{"formula": "CrB-type ScSi", "xc": "PBEsol", "volume [Å³ per atom]": 17.7}
{"formula": "wurtzite ZnS", "case": "at 5 GPa", "xc": "PBEsol", "volume [Å³ per atom]": 18.2, "measured": "ZnS (P63mc) at ambient pressure: volume 19.81 Å³/atom (diffraction)"}
{"formula": "AlBN2", "sg": "Cm", "xc": "r2SCAN+rVV10", "volume [Å³ per atom]": 8.9}
{"formula": "rock-salt ZrC", "xc": "PBE", "volume [Å³ per atom]": 13.1, "measured": "volume 12.98 Å³/atom (298 K, diffraction)"}